Calculated properties

DFT (r2SCAN) gives ordered HfSn0.5Ge0.5O4 (Cmmm) (+1.5% equibiaxial strain in (010)) a unit-cell parameter a of 6.728 Å, a b-axis length of 6.675 Å, a lattice parameter c of 6.340 Å, a density ρ of 7.889 g/cm3, a mean nearest-neighbor separation of 1.996 Å and a minimum first-shell distance around Hf of 2.079 Å.

DFT (PBE) gives a free-standing 2D crystal of BN a unit-cell parameter a of 2.511 Å, a mean nearest-neighbor separation of 1.450 Å and a thickness between the outermost atoms of 0.000 Å.

DFT (PBE) predicts that tetragonal GeO2 (-0.75% uniaxial strain parallel to [110]) has a unit-cell parameter a of 4.466 Å, a lattice parameter c of 2.916 Å, a density ρ of 5.974 g/cm3, a mean nearest-neighbor separation of 1.902 Å, a minimum first-shell distance around Ge of 1.899 Å and a maximum first-shell Ge–neighbour separation r_max of 1.943 Å. Experiment gives unstrained GeO2 (P42/mnm) a = 4.396 Å (298 K, X-ray powder diffraction). Experiment gives unstrained GeO2 (tetragonal, P42/mnm) a density of 6.24 g/cm³.

DFT (r2SCAN) predicts that rutile NbO2 (P42/mnm) (at 2 GPa) has a unit-cell parameter a of 4.932 Å, a lattice parameter c of 2.881 Å, a density ρ of 5.919 g/cm3, a mean nearest-neighbor separation of 1.998 Å, a minimum first-shell distance around Nb of 1.998 Å and a maximum first-shell Nb–neighbour separation r_max of 2.072 Å. Experiment gives NbO2 (C4 (rutile type), P42/mnm) at ambient pressure a = 4.82, c = 2.98 Å. Experiment gives NbO2 (rutile type, P42/mnm) at ambient pressure a density of 5.9 g/cm³.

DFT (r2SCAN) gives Ti8CN7 (Cmmm) (+3% equibiaxial strain in (001)) a unit-cell parameter a of 6.190 Å, a b-axis length of 12.39 Å, a lattice parameter c of 4.197 Å, a density ρ of 5.087 g/cm3, a mean nearest-neighbor separation of 2.099 Å and a minimum first-shell distance around Ti of 2.099 Å.

DFT (PBE) gives ordered Sc0.5In0.5N (P4/mmm) (under 3 GPa) a unit-cell parameter a of 3.238 Å, a lattice parameter c of 4.631 Å, a density ρ of 6.421 g/cm3, a mean nearest-neighbor separation of 2.290 Å, a minimum first-shell distance around In of 2.290 Å and a maximum first-shell In–neighbour separation r_max of 2.316 Å.

DFT (PBEsol) predicts that MgCd2Zn2Te5 (Imm2) (+1% biaxial strain in the (001) plane) has a unit-cell parameter a of 4.492 Å, a b-axis length of 4.498 Å, a lattice parameter c of 31.36 Å, a density ρ of 5.336 g/cm3, a mean nearest-neighbor separation of 2.713 Å and a minimum first-shell distance around Mg of 2.774 Å.

DFT (PBEsol) predicts that InYN2 (C2/m) (-2% uniaxial strain parallel to [100]) has a unit-cell parameter a of 17.10 Å, a b-axis length of 3.388 Å, a lattice parameter c of 5.825 Å, a density ρ of 7.200 g/cm3, a mean nearest-neighbor separation of 2.342 Å and a minimum first-shell distance around Y of 2.341 Å.

PBE+D3(BJ) predicts that AlB5N6 (P-62m) has a unit-cell parameter a of 4.527 Å, a lattice parameter c of 6.423 Å, a density ρ of 2.404 g/cm3 and a mean nearest-neighbor separation of 1.487 Å.

DFT (PBE) gives Ga6WZr (C2/m) (+1% equibiaxial strain in (010)) a unit-cell parameter a of 9.739 Å, a b-axis length of 3.836 Å, a lattice parameter c of 7.759 Å, a density ρ of 8.649 g/cm3, a mean nearest-neighbor separation of 2.709 Å and a minimum first-shell distance around W of 2.679 Å.

DFT (r2SCAN) predicts that GaScO3 (P63/mmc) (-1.2% equibiaxial strain in (11-20)) has a unit-cell parameter a of 3.266 Å, a lattice parameter c of 11.61 Å, a density ρ of 4.975 g/cm3, a mean nearest-neighbor separation of 1.953 Å, a minimum first-shell distance around Ga of 1.893 Å and a maximum first-shell Ga–neighbour separation r_max of 1.931 Å.

rev-vdW-DF2 gives trigonal GeSb4Te7 (+1.5% equibiaxial strain in (0001)) a unit-cell parameter a of 4.367 Å, a lattice parameter c of 23.27 Å, a density ρ of 6.275 g/cm3, a mean nearest-neighbor separation of 3.049 Å, a minimum first-shell distance around Sb of 3.039 Å and a maximum first-shell Sb–neighbour separation r_max of 3.204 Å. Experiment gives unstrained GeSb4Te7 (hexagonal, P-3m1) a = 4.21, c = 23.65 Å. Experiment gives unstrained GeSb4Te7 (trigonal, P-3m1) a density of 6.503 g/cm³ (calculated from lattice parameters).